DFT results

formula  symmetry  system  method  result  expt.
Li2ThN2  P-3m1  -  PET-OMat-S (machine-learned potential)  V/N 13.1 Å³ per atom  Li2ThN2 (P-3): volume 13.11 Å³/atom (diffraction)
AuAsS  Pca2_1  -  r2SCAN+D3(BJ)  theoretical band-gap energy 0.54 eV  -
GaAl6NAs6  Cm  uniaxial [100] strain of +2.4%, laterally clamped  hybrid DFT (HSE06)  theoretical band-gap energy 0.92 eV  -
Hf3Zr2MnGaSb2  Amm2  ferromagnetic order  HSE03  magnetic moment 0.40 μB per atom  -